{"compound": "BaNdV2O6", "space_group": "P4/mmm", "method": "DFT-PBE", "K_0 [GPa]": 176}
{"compound": "strontium lutetium oxide", "space_group": "Cmcm", "method": "HSE06 with spin-orbit coupling", "HSE06 band gap including spin-orbit coupling [eV]": 4.70, "VBM spin splitting (HSE06) [meV]": 0.000, "Rashba parameter at the valence band maximum (HSE06) [eV Å]": 0.00, "spin splitting at the bottom of the conduction band with the HSE06 hybrid functional [meV]": 0.000, "CBM Rashba splitting coefficient calculated with HSE06 [eV Å]": 0.00, "HSE06 VBM valley splitting [meV]": 0.000}
{"compound": "Ba2CeO4", "space_group": "P2_1/c", "method": "DFT-r2SCAN", "density ρ [g/cm³]": 5.98, "E_compound − E_competing phases [meV atom⁻¹]": 6, "cohesion energy [eV atom⁻¹]": 6.02}
{"compound": "caesium hydride", "space_group": "Fd-3m", "method": "DFT-HSE06", "calculated band gap [eV]": 2.42, "experiment": "CsH (Fm-3m): band gap 4.4 eV (at zero pressure)"}
{"compound": "yttrium monoarsenide", "space_group": "P6_3/mmc", "system": "without spin polarization", "method": "DFT-PBE", "E_f [eV atom⁻¹]": -1.42, "experiment": "YAs (Fm-3m): formation enthalpy -324 kJ/mol (298 K, thermochemical tables)"}
{"compound": "Ti4Co3Cu", "space_group": "Im-3m", "method": "DFT-r2SCAN", "V/N [Å3/atom]": 13.6}
{"compound": "TcCoNi", "space_group": "Pnma", "method": "DFT-PBEsol", "V/N [Å3/atom]": 11.3}
{"compound": "copper(II) oxide", "space_group": "I4/mmm", "system": "without spin polarization", "method": "DFT-PBE", "E_f [eV atom⁻¹]": -0.41, "experiment": "CuO (monoclinic, C2/c): formation enthalpy -155.2 kJ/mol (298 K)"}
{"compound": "SiH2S", "space_group": "C2/m", "method": "r2SCAN+rVV10", "E_f [eV atom⁻¹]": -0.28}
{"compound": "TaI4Br", "space_group": "C2/c", "method": "r2SCAN+D4", "V/N [Å3/atom]": 41.5}
{"compound": "RbCrO2", "space_group": "R-3m", "system": "start: HSE06", "method": "DFT (HSE06)", "bandgap of the HSE06 calculation used as input to G0W0 [eV]": 3.78}
{"compound": "SrMn4O5", "space_group": "C2/c", "method": "r2SCAN+U", "calculated band gap [eV]": 1.37}
{"compound": "Li3RhO3", "space_group": "Cm", "method": "the RPA on the volume (on PBEsol's orbitals)", "RPA equilibrium volume [Å3/atom]": 8.91}
{"compound": "LuMnRu2", "space_group": "Fm-3m", "method": "DFT-r2SCAN", "net magnetic moment μ [μ_B/atom]": 0.00}
{"compound": "Ca3Mn2Ag2Bi4", "space_group": "C2", "method": "r2SCAN+rVV10", "net magnetic moment μ [μ_B/atom]": 0.00}
{"compound": "CaMn2PN4", "space_group": "I-42m", "method": "DFT-r2SCAN", "density ρ [g/cm³]": 4.41, "E_compound − E_competing phases [meV atom⁻¹]": 19, "cohesion energy [eV atom⁻¹]": 4.77, "density of states at the Fermi level [per eV per atom]": 0.15}
{"compound": "monopotassium arsenate", "space_group": "Cc", "method": "r2SCAN+rVV10", "calculated minimum vertical gap between the valence and conduction bands [eV]": 4.90}
{"compound": "MnGe2F6", "space_group": "C2/c", "method": "r2SCAN+U", "maximum local magnetic moment [μB]": 4.28, "saturation magnetisation μ_0M_s [T]": 0.00, "E(lowest non-FM order) − E(FM) [meV per magnetic atom]": -1}
{"compound": "hexagonal K3Bi", "space_group": "P63/mmc", "method": "DFT-r2SCAN", "ε_elec from r2SCAN": 7.19}
{"compound": "CsNaBaO2", "space_group": "P-3m1", "method": "rev-vdW-DF2", "density ρ [g/cm³]": 4.85, "E_compound − E_competing phases [meV atom⁻¹]": 7}
{"compound": "Sr2TaVO6", "space_group": "C2/m", "method": "r2SCAN+U", "E_f [eV atom⁻¹]": -3.25}
{"compound": "lithium chromite", "space_group": "Fd-3m", "method": "DFT-r2SCAN", "K_0 [GPa]": 146, "experiment": "LiCrO2 (R-3m): bulk modulus 161 GPa (powder, 300 K, synchrotron X-ray diffraction in a diamond anvil cell with neon)"}
{"compound": "anti-PbCl2-type dirubidium telluride", "method": "r2SCAN+rVV10", "modulus of elasticity in shear [GPa]": 6, "tensile modulus [GPa]": 15}
{"compound": "Ba2NiRuO6", "space_group": "Fm-3m", "method": "r2SCAN+U", "density ρ [g/cm³]": 6.82, "E_compound − E_competing phases [meV atom⁻¹]": 21, "density of states at the Fermi level [per eV per atom]": 0.68}
{"compound": "Sr2PtSi3", "space_group": "Fmmm", "method": "DFT-r2SCAN", "net magnetic moment μ [μ_B/atom]": 0.00}
{"compound": "AgBe2InTe4", "space_group": "I-4", "method": "r2SCAN with spin-orbit coupling", "r²SCAN spin-splitting energy ΔE at the CBM [meV]": 5, "Rashba coupling strength α_R at the bottom of the conduction band in r2SCAN [eV Å]": 0.35, "single-axis share of the spin texture at the conduction band minimum in r²SCAN [%]": 93, "overall proportion of CBM spin polarization along one axis from r2SCAN [%]": 49, "valley splitting energy at the top of the valence band with the r2SCAN meta-GGA [meV]": 0.000}
{"compound": "K4CdAs2", "space_group": "R-3m", "method": "DFT-HSE06", "calculated minimum vertical gap between the valence and conduction bands [eV]": 1.33}
{"compound": "Rb2NaSc(BO3)2", "space_group": "P-3m1", "method": "DFT-r2SCAN", "density ρ [g/cm³]": 3.84, "cohesion energy [eV atom⁻¹]": 5.64}
{"compound": "K2Lu2CuO5", "space_group": "P-3m1", "method": "r2SCAN+rVV10", "remark": "the magnetic order is undecided", "net magnetic moment μ [μ_B/atom]": 0.10}
{"compound": "ThI2Cl2", "space_group": "I41md", "method": "r2SCAN+rVV10", "E_f [eV atom⁻¹]": -1.91}
{"compound": "LiRh2Al", "space_group": "Fm-3m", "method": "the learned potential PET-MAD", "relative energy ΔE of the lowest-energy competitor found (crystal = 0, both optimised only with a machine-learning force field) [meV atom⁻¹]": 27}
{"compound": "LiTlF4", "space_group": "I4_1/a", "method": "r2SCAN+U", "density ρ [g/cm³]": 6.76, "E_compound − E_competing phases [meV atom⁻¹]": -35}